Calculated properties

crystal; space group; case; lab value; functional; remark; result
TaMoSe2S2; -; freestanding sheet; -; DFT (r2SCAN); doubtful; work function Φ 5.75 eV
cubic PbHfO3; -; -; PbHfO3 (orthorhombic perovskite, Pbam): bulk modulus 142 GPa; DFT-PBEsol; -; bulk modulus B 181 GPa
monoclinic ScCu2InO4; C2/m; +3% strain applied along the [001] axis; -; SevenNet-l3i5 (machine-learned potential); -; cell volume per atom 13.8 A^3/atom
orthorhombic TiTaGe4; F222; -; -; DFT-PBE; -; D(E) averaged from about 0.2 eV below to about 0.2 eV above EF 0.344 states/eV per atom
2H-WSe2; -; -3.6% strain applied along the [0001] axis; unstrained WSe2 (P63/mmc): volume 20.26 Å³/atom (diffraction); MACE-MPA-0+D3(BJ) (machine-learned potential); -; cell volume per atom 20.0 A^3/atom
W2C; P-31m; -0.75% biaxial strain in the (0001) plane; -; PET-OMAD-S (machine-learned potential); -; "strain energy per atom 1.409 meV atom⁻¹; ⟨σ∥⟩ (tension positive) -2.437 GPa"
orthorhombic AlTaO4; Cmmm; under 3 GPa; -; DFT-PBEsol; -; lowest zone-center optical phonon frequency (negative if imaginary) 115.7 cm-1
tetragonal V2RuFe; P4/mmm; -; -; RPBE; -; "D(E) averaged from about 0.2 eV below to about 0.2 eV above EF 1.158 states/eV per atom; spin polarization near EF 28.41 %; maximum spin magnetic moment on a single atom 1.846 μB"
rhombohedral NiO; R-3m; -; NiO (Fm-3m): volume 9.12 Å³/atom (diffraction); PET-OMat-S (machine-learned potential); -; cell volume per atom 9.4 A^3/atom
WTi3Si4; Pm; -; -; DFT-PBE; -; "lattice parameter along the a axis 4.964 Å; b-axis length 3.687 Å; lattice parameter c 6.421 Å; mass density 6.215 g/cm3; average nearest-neighbor distance 2.477 Å; conventional-cell β 90.65 °"
M'-DyTaO4; -; -; volume 12.36 Å³/atom (diffraction); PET-OMat-S (machine-learned potential); -; cell volume per atom 12.6 A^3/atom
monoclinic AlNbO4; P21/c; under 9 GPa; -; PW91; -; hole conductivity effective mass (directional harmonic mean) 1.601 m_e